tetragonal AgMgSr4 (P4/mmm), in the unit cell of Ca4MgAg
functional: HSE06
computed Eg: 0.0 eV

CaCdF2Cl2 (P2/m)
functional: HSE06+D3(BJ)
remark: doubtful: this method may have relaxed the cell to another structure than the given one
computed Eg: 5.4 eV

Sc4InN5 (Immm)
functional: HISS
computed Eg: 2.3 eV

NaYAs2O7 (C2), +2% uniaxial strain along [100], other dimensions held
functional: DSH
computed Eg: 8.0 eV

trigonal S3SeSnZr (P3m1)
functional: r2SCAN+rVV10+SOC
computed Eg: 0.9 eV

tetragonal InSn (P4/mmm)
functional: HSE12s
computed Eg: 0.0 eV
experiment: InSn (phase not stated): band gap = 0 eV (a metal, no gap)

Ga4Pb (I4/m)
functional: HSE06
computed Eg: 0.0 eV

tetragonal ordered GaAs0.5P0.5 (P-4m2), (4+4) SL
functional: PBEsol+D3(BJ)
computed Eg: 1.1 eV
experiment: GaAs0.5P0.5 (alloy, F-43m): band gap = 2.0 eV (300 K)

tetragonal GeHf2 (I4/mcm), under uniaxial strain of +3% in the [100] direction
functional: GGA-PBEsol
computed Eg: 0.0 eV
experiment: unstrained GeHf2 (I4/mcm): band gap = 0 eV (metallic, no gap)

cubic BaSnO3 (Pm-3m)
functional: optPBE-vdW
computed Eg: 0.4 eV
experiment: band gap = 3.0 eV (perovskite, approximate)

orthorhombic AgAlMg (Cmcm)
functional: HSE06
computed Eg: 0.0 eV

tetragonal CdScSe2 (P4/mmm)
functional: HSE06
computed Eg: 0.0 eV

tetragonal HfNI (hafnium nitride iodide) (P4/nmm)
functional: B3PW91
computed Eg: 3.3 eV

CaNi2LiZn2 (P-3m1)
functional: HSE03
computed Eg: 0.0 eV

CaGaN (P4/nmm)
functional: HISS
computed Eg: 0.0 eV

Hg4Se3Te (Cm), on the lattice of Cd4Se3Te
functional: r²SCAN
computed Eg: 0.0 eV

tetragonal AgCa3Mg2 (P4/mmm)
functional: HSE06
computed Eg: 0.0 eV

orthorhombic Ag2AlBaS4 (I222)
functional: HSE06
computed Eg: 0.0 eV

IrPtAl2 (P4/mmm)
functional: HSE06
computed Eg: 0.0 eV

orthorhombic CSi3Sn2 (Imm2), (100) in-plane biaxial strain of +1.5%, no out-of-plane cell relaxation
functional: HSE06
computed Eg: 0.0 eV

tetragonal Be4CdS5 (I-4m2)
functional: r²SCAN
computed Eg: 3.3 eV

rhombohedral CdO8S2Sr (R-3)
functional: HSE06
computed Eg: 6.5 eV

cubic BaF2 (Fm-3m), -0.8% biaxial strain in the (110) plane
functional: DD-PBE0
computed Eg: 11.4 eV
experiment: unstrained BaF2 (cubic fluorite, Fm-3m): band gap = 11.0 eV

orthorhombic GeHfO8Si2 (Cmm2)
functional: HSE06
computed Eg: 4.7 eV

Ru2C (Pnnm)
functional: HISS
computed Eg: 0.0 eV

cubic Rh3Sc (Pm-3m), in the unit cell of TaRh3
functional: sX-LDA
computed Eg: 0.0 eV

Pt2AuHg3 (P4/mmm), at 3 GPa
functional: HSE06
computed Eg: 0.0 eV

tetragonal NiRh2V (P4/mmm), in the unit cell of TiRh2Ni
functional: GGA-PBEsol
computed Eg: 0.0 eV

cubic Cu2Na (Fd-3m)
functional: r2SCAN+SOC
computed Eg: 0.0 eV

η-AuSn4 (Ccce), under uniaxial strain of -1.6% in the [001] direction
functional: r²SCAN
computed Eg: 0.0 eV

fluorite-type lanthanum dihydride, (110) plane strained biaxially by +2%
functional: HSE06
computed Eg: 0.0 eV
experiment: unstrained LaH2 (Fm-3m): band gap = 0 eV (metallic, no gap)

rhombohedral ordered NaSn0.5Ge0.5Cl3 (R3), under uniaxial strain of -0.5% in the [1-100] direction
functional: PBEsol0
computed Eg: 5.2 eV